## trigonal VTaN₂ (No. 164)
MACE-MPA-0 (machine-learned potential) results
remark: without LO-TO splitting
highest Γ-point phonon frequency: 431 1/cm

## In5SbAs4 (R3m)
GFN1-xTB (tight binding) results
remark: without LO-TO splitting
highest Γ-point phonon frequency: 233 1/cm

## fluorite-type cobalt disilicide (No. 225), (001)-plane biaxial strain: -4.5%
r2SCAN results
remark: without LO-TO splitting
highest Γ-point phonon frequency: 399 1/cm

## tetragonal tungstia (WO₃) (No. 113), +1.5% strain along [110], no Poisson relaxation
PBEsol results
remark: without LO-TO splitting
highest Γ-point phonon frequency: 1019 1/cm

## monoclinic TiWO₅ (No. 5)
PET-OMat-S+D3(BJ) (machine-learned potential) results
remark: without LO-TO splitting
highest Γ-point phonon frequency: 912 1/cm

## NiPd (C2/m)
PET-OMat-S (machine-learned potential) results
remark: without LO-TO splitting
highest Γ-point phonon frequency: 250 1/cm

## trigonal Ti₂SSe₃ (No. 156)
GFN1-xTB (tight binding) results
remark: doubtful: it relaxed to a cell whose proportions differ from the given one's by over 8%; without LO-TO splitting
highest Γ-point phonon frequency: 302 1/cm

## BaPd2P2 (P4/mmm), at 1 GPa
CHGNet 0.3.0 (machine-learned potential) results
remark: without LO-TO splitting
highest Γ-point phonon frequency: 287 1/cm

## Cs2SnI6 (Fm-3m), +2% uniaxial strain along [111]
PET-OMat-S (machine-learned potential) results
remark: without LO-TO splitting
highest Γ-point phonon frequency: 150 1/cm

## monoclinic hafnium(IV) chloride (HfCl₄) (No. 15)
PBE+D3(BJ) results
remark: without LO-TO splitting
highest Γ-point phonon frequency: 376 1/cm

## hawleyite (cadmium monosulfide), +1.5% axial strain in the [111] direction
revPBE+D3 results
remark: without LO-TO splitting
highest Γ-point phonon frequency: 248 1/cm
experiment: CdS (F-43m): highest zone-centre phonon = 246 cm⁻¹ (film, 4.1 nm, 100 K, in situ resonant Raman)

## tetragonal LaAlSi (No. 109)
PBE+D3 results
remark: without LO-TO splitting
highest Γ-point phonon frequency: 429 1/cm
experiment: highest zone-centre phonon = 422 cm⁻¹ (body-centered tetragonal, LaPtGe-type, single crystal, 300 K, polarized Raman spectroscopy)

## hexagonal AlInO₃ (No. 194), with the lattice vectors of ScInO₃
LDA results
remark: without LO-TO splitting
highest Γ-point phonon frequency: 613 1/cm

## CuAu-ordered GaAlAs₂, +2% axial strain in the [001] direction
LDA results
remark: without LO-TO splitting
highest Γ-point phonon frequency: 373 1/cm

## tetragonal Si₅C₄Ge (No. 119)
MACE-MPA-0 (machine-learned potential) results
remark: without LO-TO splitting
highest Γ-point phonon frequency: 806 1/cm

## KLaO2 (R-3m), +3.6% biaxial strain in the (10-10) plane, other dimensions held
LDA results
remark: without LO-TO splitting
highest Γ-point phonon frequency: 400 1/cm

## hcp Pd (P63/mmc)
PBEsol results
remark: without LO-TO splitting
highest Γ-point phonon frequency: 224 1/cm

## Mo₂SSe₃, two-dimensional crystal, isotropic in-plane strain of +2.25%
PBEsol results
remark: without LO-TO splitting
highest Γ-point phonon frequency: 405 1/cm

## B1 lithium chloride
PBEsol results
remark: doubtful; without LO-TO splitting
highest Γ-point phonon frequency: 209 1/cm
experiment: LiCl (Fm-3m): highest zone-centre phonon = 201 cm⁻¹ (film, far-infrared transmission)

## TiP-type hafnium monophosphide (No. 194)
MACE-MPA-0 (machine-learned potential) results
remark: without LO-TO splitting
highest Γ-point phonon frequency: 353 1/cm

## trigonal Ge₅Si₃ (No. 156), under an applied pressure of 2 GPa
PET-MAD-S 1.6 (machine-learned potential) results
remark: without LO-TO splitting
highest Γ-point phonon frequency: 489 1/cm

## 4H-carborundum (No. 186), (0001)-plane biaxial strain: +0.75%
PBE results
remark: without LO-TO splitting
highest Γ-point phonon frequency: 887 1/cm
experiment: unstrained SiC (3-layer polytype, F-43m): highest zone-centre phonon = 795 cm⁻¹ (Raman)

## rhombohedral CdInAlO₄ (No. 160)
MACE-MPA-0+D3(BJ) (machine-learned potential) results
remark: without LO-TO splitting
highest Γ-point phonon frequency: 653 1/cm

## monoclinic PtNi₃Al₄ (No. 6)
PET-OMat-S (machine-learned potential) results
remark: without LO-TO splitting
highest Γ-point phonon frequency: 376 1/cm